DFT results

Within HSE06, orthorhombic ErTeI (space group Pmmn, #59) (remark: 4f levels left out) is found to have a calculated least direct gap of 1.90 eV.
trigonal Tl3V5O14 (space group P31m, #157) was studied in GGA-PBEsol, where its calculated least direct gap equals 2.21 eV and its calculated band gap with spin-orbit coupling equals 2.18 eV.
Within HSE06, monoclinic ordered Hf0.5Zr0.5Se0.5S2.5 (space group Pm, #6) is found to have a calculated least direct gap of 1.37 eV.
Within r2SCAN+rVV10, nepheline (NaAlSiO4) (space group P63) is found to have a calculated least direct gap of 5.34 eV.
Within r²SCAN, monoclinic Cs2LiSbS4 (space group C2, #5) is found to have a calculated least direct gap of 2.69 eV.
hexagonal NaGeAs (space group P63mc, #186) was studied in HSE06, where its calculated least direct gap equals 1.24 eV.
As measured, SrPbO3 (Pnma) has a band gap of 1.76 eV (optical). As measured, SrPbO3 (perovskite, Pnma) has a density of 7.828 g/cm³ (from unit-cell volume). Within HSE06, SrPbO3 (space group R-3) is found to have a calculated least direct gap of 3.09 eV, a density of 7.22 g/cm³ and an energy above competing phases of 12 meV/atom.
Within HSE06, monoclinic Sb2As2Se5I2 (space group C2, #5) is found to have a calculated least direct gap of 1.72 eV.
tetragonal RbAgO (space group I4/mmm, #139) was studied in HSE06, where its calculated least direct gap equals 2.85 eV.
Within HSE06, orthorhombic KTbCr2O8 (space group P212121, #19) (remark: 4f levels left out) is found to have a calculated least direct gap of 4.13 eV.
monoclinic Sb(SeO3)F (space group P21/m, #11) was studied in HSE06, where its calculated least direct gap equals 4.97 eV.
monoclinic K2CO3 (space group P21/c, #14) was studied in HSE06, where its calculated least direct gap equals 5.77 eV.
LiAlS2 (space group P-4m2) was studied in r²SCAN, where its calculated least direct gap equals 3.81 eV.
Experimentally, ZnGeN2 (Pna21) has a band gap of 3.4 eV (vapor-liquid-solid grown, photoluminescence). tetragonal ZnGeN2 (space group I-42d, #122) was studied in HSE06, where its calculated least direct gap equals 3.00 eV.
Within HSE06, trigonal CaAs2O6 (space group P-31m, #162) is found to have a calculated least direct gap of 5.97 eV.
monoclinic Ba(SeH)2 (space group C2/c, #15) was studied in HSE06, where its calculated least direct gap equals 3.36 eV.
Within HSE06, dehydrated K-natrolite (K2Al2Si3O10) is found to have a calculated least direct gap of 6.41 eV.
Within HSE06, tetragonal InSn2IBr4 (space group I4/mcm, #140) is found to have a calculated least direct gap of 2.20 eV.
Within HSE06, Li3PbSb3Te7 (space group R3) is found to have a calculated least direct gap of 1.05 eV.
LiWO2(PO4) (space group P1) was studied in r²SCAN, where its calculated least direct gap equals 2.88 eV.
BaSnF4 (space group P4/nmm) was studied in HSE06, where its calculated least direct gap equals 4.51 eV and its calculated band gap with spin-orbit coupling equals 4.39 eV.
monoclinic K2TiS2F2 (space group C2/m, #12) was studied in HSE06, where its calculated least direct gap equals 1.73 eV.
Within HSE06, AgZn2GaSe4 (space group I-42m) is found to have a calculated least direct gap of 1.84 eV.
Measurements on BN (hexagonal (h-BN), P63/mmc) find a smallest direct gap of 6.4 eV (film, 300 K, photocurrent spectroscopy). r-BN (space group R3m) was studied in HSE06, where its calculated least direct gap equals 6.10 eV.